Computed values

At the AM05 level, TiMo5Al2 (P-4m2) shows a volume of 14.9 A^3/atom.
At the HSE06 hybrid DFT level, Hg1 Pb1 Se4 Zn2 (P3m1) shows a volume of 28.3 A^3/atom.
According to DFT (PBEsol), Cd1 Hg1 Se1 Te1 (Pmm2) (+3% (010) biaxial strain) has a volume of 32.5 A^3/atom.
At the r2SCAN meta-GGA level, Hg6 S2 Se1 Te3 (P3m1) shows a volume of 31.3 A^3/atom.
At the MACE-MPA-0 (machine-learned potential) level, Ge1 Ir1 Ti1 (P6̄2m) shows a volume of 15.4 A^3/atom.
According to DFT (PBEsol), Fe3 Sn2 (R3̄m) (uniaxial strain ∥ [0001]: +1%) has a volume of 15.6 A^3/atom.
At the r2SCAN meta-GGA level, C2 Mg1 N4 Sn1 (R3̄m) shows a volume of 13.3 A^3/atom.
At the PET-OMat-S (machine-learned potential) level, K4Cd4As2BiSb (I4mm) shows a volume of 31.5 A^3/atom.
In the lab, Lu2AlSi2 (Immm) shows a volume of 19.07 Å³/atom (diffraction). At the r2SCAN meta-GGA level, Lu2AlSi2 (Immm) shows a volume of 18.9 A^3/atom.
At the rev-vdW-DF2 level, Ge1 I3 (R3̄) shows a volume of 42.4 A^3/atom.
At the PET-OMat-S (machine-learned potential) level, Co8 Nb3 Pt1 (P3m1) (P = 9 GPa) shows a volume of 12.1 A^3/atom.
At the r2SCAN meta-GGA level, Zn3SnHg2S6 (P1) shows a volume of 23.4 A^3/atom.